Experiment gives LiO (P63/mmc) an optical gap of 3.0 eV (powder, 295 K, UV/Vis diffuse reflectance).
Task: estimate the HSE06 result for LiO (P-6m2).
Answer: theoretical smallest direct gap 4.547 eV

Q: What does HSE06 give for Mg3Cd3Se2Te4 (P3m1) (+1% biaxial strain in the (0001) plane, other dimensions held)?
A: The theoretical smallest direct gap is 1.736 eV.